First-principles data

r²SCAN gives neodymium(III) selenide (space group Pnma, #62) a volume per atom of 27 A^3/atom.

r²SCAN predicts that MoZn₄In₈Sn₃P₁₅O (space group Pm, #6) has a volume per atom of 24 A^3/atom.

r2SCAN+rVV10 gives Hf5Pt2Cu3In3Sn2 (space group Cm) a volume per atom of 20 A^3/atom.

r2SCAN+rVV10 predicts that Cs2Se3S (space group P21/c) has a volume per atom of 37 A^3/atom.

r²SCAN predicts that BaCa₃Te₄O₁₆ (space group P2, #3) has a volume per atom of 15 A^3/atom.

r²SCAN gives neodymium iridate (space group Imm2, #44) (spin polarization neglected) a volume per atom of 13 A^3/atom.

r2SCAN+U predicts that MoSiO₅ (space group P4/n, #85) has a volume per atom of 12 A^3/atom.

r2SCAN+U gives o-yttrium manganite a volume per atom of 11 A^3/atom. In experiments on YMnO3 (P63cm), the volume is 12.41 Å³/atom (293 K, diffraction).